DFT results

We ran r2SCAN on trigonal ordered Sn0.25Si0.25Ge0.5 (space group P3m1) and found that its theoretical highest occupied to lowest unoccupied eigenvalue gap is 0.102 eV.
When tetragonal Sr2GaTaO6 (space group P4/mcc) is calculated with SevenNet-l3i5 (machine-learned potential), the ΔEf is -2.74 eV/atom.
When a sheet of Al3GaP2Br2 is calculated with SevenNet-l3i5 (machine-learned potential), the ΔEf is -0.44 eV/atom.
When trigonal ordered SnS1.5Te0.5 (space group P3m1) is calculated with optB88-vdW, the density of states within about 0.4 eV of the Fermi energy is 0.263 states/eV per atom.
When a neutral tungsten vacancy defect in hexagonal WMoSe2Te2 (space group P-6m2) (24-atom supercell) is calculated with PBE (remark: doubtful), the total spin moment ms of the cell is 0.456 μB and the maximum local spin moment is 0.136 μB.
When the (110) face of cubic LiNi2Sn (space group Fm-3m) (4.2 Å thin film) is calculated with r2SCAN (remark: doubtful), the density of states within about 0.2 eV of the Fermi energy is 0.392 states/eV per atom.
When InAlO3 (space group R3c) is calculated with PBE, the average volume per atom is 10.5 A^3/atom.
When trigonal Li2FCl (space group P3m1) is calculated with SevenNet-0 (machine-learned potential), the average volume per atom is 15.7 A^3/atom.
When a sheet of Al3GaTe2SeS is calculated with PBE+D3, the E_vac − E_VBM is 5.54 eV.
We ran PBEsol on a bismuth-on-tin substitution in rhombohedral SnSi3C2Ge2 (space group R3m) (1/4 substitution) and found that its substitutional energy is 1.86 eV.
We ran PBEsol on an indium-on-tin substitution (site 3 of 4) in monoclinic SnSi2 (space group Cm) (1/12 substitution) and found that its lattice constant a is 15.20 Å, its cell parameter along the b axis is 4.048 Å, its c lattice constant is 9.840 Å, its average of the 4 shortest interatomic distances from the doping site is 2.599 Å and its relative change in volume per atom is -0.177 %.
We ran MACE-MPA-0 (machine-learned potential) on the (11-20) face of rhombohedral WMoN (space group R3m) (5.7 Å thin film) and found that its γ_surf is 2.22 J m-2.
When the (11-20) face of rhombohedral In3Al2P3As2 (space group R3m) (4.1 Å thin film) is calculated with PBE, the mean nearest-neighbour distance is 2.441 Å, the geometric slab thickness excluding atomic radii is 2.970 Å and the shortest nearest-neighbor distance is 2.307 Å.
We ran PBEsol on the (110) face of tetragonal YInN2 (space group P4/mmm) (11.9 Å thin film) and found that its WF is 3.72 eV.
We ran PBE+D3(BJ) on a sheet of Bi2BrI2Cl3 (remark: doubtful: it includes the strain energy of another functional's geometry) and found that its ΔEf is -0.91 eV/atom.
We ran PBEsol on rhombohedral GaAlPSb (space group R3m) and found that its hole conductivity effective mass (directional harmonic mean) is 0.145 mₑ, its polycrystalline shear modulus in the Voigt-Reuss-Hill approximation is 37.59 GPa, its VRH Young's modulus is 94.88 GPa, its elastic tensor component C11 is 124.1 GPa and its elastic tensor component C12 is 41.07 GPa.
When an arsenic-on-tellurium substitution (site 2 of 3) in trigonal ordered MoS0.5Te1.5 (space group P3m1) (1/12 substitution) is calculated with rev-vdW-DF2, the substitutional energy is 0.63 eV.
We ran PBE on monoclinic Ba3Sr3P4O16 (space group C2/m) (remark: doubtful: it includes the strain energy of another functional's geometry) and found that its ΔEf is -2.88 eV/atom.
When the (001) face of monoclinic ordered Hf0.5Ti0.5O2 (space group P2/c) (10.1 Å thin film) is calculated with r2SCAN, the electron affinity χ is 3.63 eV.
We ran LDA on a neutral Ni-on-Al antisite in YNiAl (space group P-62m) (27-atom cell, from the pure elements) (remark: doubtful: it includes the strain energy of another functional's geometry) and found that its E_f is 1.02 eV.
We ran PET-OMAD-S (machine-learned potential) on neutral antisite phosphorus on the gallium sublattice (next to 3 As and 1 P) in orthorhombic Ga8PAs6Sb (space group Pmm2) (relative to the pure elements, supercell of 32 atoms) and found that its E_f is 2.09 eV.
When rhombohedral K4BePAs (space group R3m) is calculated with PBE, the lattice constant a is 5.663 Å and the c lattice constant is 25.67 Å.
When a neutral N vacancy (next to 1 Nb and 4 Ti) in TiNbCN (space group P-6m2) (36-atom cell, from the pure elements) is calculated with rev-vdW-DF2 (remark: doubtful: it includes the strain energy of another functional's geometry), the E_f is 3.61 eV.
When monoclinic Bi2Sb4Te9 (space group C2/m) is calculated with PET-OMat-S+D3(BJ) (machine-learned potential), the bulk elastic modulus is 34 GPa.
We ran MACE-MPA-0 (machine-learned potential) on tetragonal Ba2SrSnHf4O12 (space group I4/mmm) and found that its frequency of the highest optical mode at Γ in the computed cell is 787.2 cm^-1.
When the (100) surface of MgNiF4 (space group Cmmm) (9.9 Å film) is calculated with PBE, the mean nearest-neighbour distance is 1.979 Å, the geometric slab thickness excluding atomic radii is 9.137 Å and the shortest nearest-neighbor distance is 1.919 Å.
When trigonal WTiN2 (space group P-3m1) is calculated with PBE, the lattice constant a is 2.855 Å, the c lattice constant is 5.635 Å, the crystallographic density Dx is 10.84 g/cm^3, the mean nearest-neighbour distance is 2.156 Å and the shortest nearest-neighbor distance is 2.143 Å.
When a neutral selenium vacancy defect (site 2 of 4) in triclinic HfZrSn4S8Se4 (space group P1) (36-atom supercell) is calculated with r2SCAN (remark: doubtful: the moment doesn't fit the electron count, so bands are partly filled on this k-mesh), the total spin moment ms of the cell is 1.832 μB and the maximum local spin moment is 0.315 μB.
We ran PBEsol on cubic MnTe2 (space group Pa-3) (remark: not the ground state) and found that its density of states within about 0.4 eV of the Fermi energy is 0.882 states/eV per atom, its degree of spin polarisation around EF is -75.20 % and its maximum local spin moment is 1.206 μB. Experiment gives it an ordered moment of 4.28 μB (for Mn, at 4 K).
We ran PBE on Nb4C4N (space group Cm) and found that its ΔEf is -0.28 eV/atom.
When trigonal HfTe2 (space group P-3m1) is calculated with LDA, the density of states within about 0.2 eV of the Fermi energy is 0.310 states/eV per atom and the mean carrier speed at the Fermi energy is 5.226 10⁵ m/s.
When the (100) surface of TiTa (space group Cmmm) (4.9 Å film) is calculated with PBE, the WF is 3.57 eV.